AlNb₄VN₆ (P3m1, #156)
functional: MACE-MPA-0 (machine-learned potential)
energy of formation: -0.96 eV per atom

YRh₃C (Pm3̄m, #221)
functional: PBE
calculated band gap: 0.00 eV

rocksalt PbSe (Fm3̄m, #225)
functional: revPBE
shear modulus (Hill average): 25.98 GPa
Young's modulus (Hill average): 64.92 GPa
elastic constant C11: 105.2 GPa
elastic constant C12: 12.17 GPa
elastic constant C44: 17.22 GPa
Poisson's ratio (Hill average): 0.249
measured: shear modulus 26.2 GPa (isotropic average of measured elastic constants), Young's modulus 65.2 GPa (rock salt, ultrasonic sound velocity), C11 123.7 GPa (rock salt, 298 K), C12 19 GPa (cubic), C44 15.9 GPa (rock salt, 298 K), Poisson's ratio 0.28

Hf2Ti3CN4 (C2/m), +2% biaxial strain in the (100) plane
functional: LDA
volume: 10.5 Å³ per atom

Ba3Mn2Se8 (R-3m)
functional: PBEsol
density of states within about 0.4 eV of the Fermi level: 0.443 states/eV per atom
spin polarisation near the Fermi level: 81.24 %
largest spin moment on one atom: 1.943 μB

ZrNbN₂ (P4/mmm, #123), (110) plane strained biaxially by -3.6%, remaining dimensions unchanged
functional: SevenNet-l3i5 (machine-learned potential)
remark: without LO-TO splitting
top optical phonon: 587 cm⁻¹

VFeP₂S₆ (C2, #5), (001) biaxial strain, ε = +1%
functional: r2SCAN+rVV10
net moment: 0.10 μB per atom

ordered Al₀.₅Ga₀.₅P (P4̄m2, #115), using the AlGaAs₂ cell parameters
functional: LDA
static permittivity: 12.8

CdGa₂HfO₆ (P3̄m1, #164)
functional: PBE+D3(BJ)
energy of formation: -2.15 eV per atom

KCl, (001) biaxial strain, ε = -3.6%
functional: GW (G0W0 from PBE)
calculated band gap: 8.02 eV
measured: unstrained KCl (Fm-3m): band gap 8.5 eV

PtCu₄ (Immm, #71), (001) biaxial strain, ε = +1.6%
functional: EAM (force field)
remark: doubtful: it relaxed to a cell whose proportions differ from the given one's by over 8%
volume: 12.1 Å³ per atom

TiRuO4 (Pmn21), -1.5% uniaxial strain along [001]
functional: PBEsol
largest spin moment on one atom: 0.036 μB
energy relative to the unstrained cell: 0.841 meV/atom
uniaxial stress, positive in tension: -1.496 GPa

FeCoNi (Imm2, #44)
functional: EAM (force field)
volume: 11.2 Å³ per atom

AuNiSn₂ (P6̄m2, #187), (0001) biaxial strain, ε = -2.4%
functional: PBE
volume: 19.9 Å³ per atom

27R-SiC, +4.5% [0001] uniaxial strain
functional: PBEsol
mean transverse strain: -0.341 %

TiNbGe₂ (Amm2, #38), (100) biaxial strain, ε = -0.75%
functional: PBEsol
lattice constant a: 8.451 Å
lattice constant b: 3.037 Å
lattice constant c: 4.995 Å
density: 7.410 g/cm³
mean distance to the nearest neighbour: 2.706 Å
shortest distance from Ti to its first shell of neighbours: 2.695 Å

SrPbCuO₃ (Imm2, #44)
functional: r2SCAN
calculated band gap: 0.00 eV

ordered Sr₀.₅Ca₀.₅CuO₂ (I4/mmm, #139), (001) biaxial strain, ε = -0.5%
functional: CHGNet 0.3.0 (machine-learned potential)
energy relative to the unstrained cell: 0.615 meV/atom
mean in-plane stress, positive in tension: -1.552 GPa

NbP (I4₁md, #109), (100) biaxial strain, ε = +0.75%
functional: PBEsol
energy relative to the unstrained cell: 1.599 meV/atom
mean in-plane stress, positive in tension: 2.413 GPa

In2Al3NAs4 (Cm)
functional: PBE
volume: 22.7 Å³ per atom

Pr₇V₄C₉ (C2/m, #12)
functional: PBE
lattice constant a: 11.82 Å
lattice constant b: 5.372 Å
lattice constant c: 12.05 Å
β of the conventional cell: 109.3 °

AlCu (R3̄m, #166)
functional: PBE
density of states within about 0.2 eV of the Fermi level: 0.333 states/eV per atom

YCoPb₅ (P4/mmm, #123)
functional: PET-OMat-S (machine-learned potential)
bulk modulus: 50 GPa

Si₃C₅ (P4̄3m, #215), (001) biaxial strain, ε = -1.5%
functional: PBE+D3
remark: without LO-TO splitting
top optical phonon: 923 cm⁻¹

WTe₂, two-dimensional structure
functional: PBEsol
electron affinity: 3.54 eV

PtPdSe₄ (P2₁/c, #14), (001) biaxial strain, ε = -1%
functional: optB88-vdW
volume: 22.9 Å³ per atom

TlNdTe2 (R-3m)
functional: PBEsol
density: 7.280 g/cm³
mean distance to the nearest neighbour: 3.197 Å
lattice constant a: 4.478 Å
lattice constant c: 23.80 Å
mean distance from the Tl site to its 6 nearest neighbours: 3.394 Å
measured: density 6.9 g/cm³ (α-NaFeO2 type, X-ray density), a = 4.56, c = 24.22 Å (α-NaFeO2 type)

ordered InP₀.₂₅As₀.₇₅ (Pmm2, #25), (001) biaxial strain, ε = +2.4%
functional: PBE
energy relative to the unstrained cell: 6.766 meV/atom
mean in-plane stress, positive in tension: 1.587 GPa

YGaN₂ (I4₁/amd, #141)
functional: PBEsol
mean electron mass: 0.41 electron masses

WReSe₄ (P6̄m2, #187), external pressure of 1 GPa
functional: r2SCAN+rVV10
net moment: 0.15 μB per atom

ReMoO₆ (P4/mmm, #123), (001) biaxial strain, ε = +1%
functional: LDA
lattice constant a: 5.346 Å
lattice constant c: 3.734 Å
density: 5.885 g/cm³
mean distance to the nearest neighbour: 1.866 Å
strain normal to the (001) plane: -0.148 %

GeHfO₃ (Pm3̄m, #221), using the GeTiO₃ cell parameters
functional: HSE06
calculated smallest direct gap: 2.858 eV